ZrCrN₂ in P4/mmm, tetragonal, fixed ZrTiN₂ cell | GGA-PBEsol (remark: without LO-TO splitting) | highest zone-center phonon: 564 cm⁻¹
Ti₂CN in P4/mmm, tetragonal | r²SCAN (remark: without LO-TO splitting) | highest zone-center phonon: 609 cm⁻¹
PbF2 in Fm-3m | GGA-PBEsol (remark: without LO-TO splitting) | highest zone-center phonon: 248 cm⁻¹; vs measured: highest zone-centre phonon 257 cm⁻¹ (300 K, Raman scattering)
Heusler TiFe₂Sn in Fm3̄m, cubic, -1.5% (001) biaxial strain, out-of-plane dimension fixed | PET-OMAD-S (machine-learned potential) (remark: without LO-TO splitting) | highest zone-center phonon: 283 cm⁻¹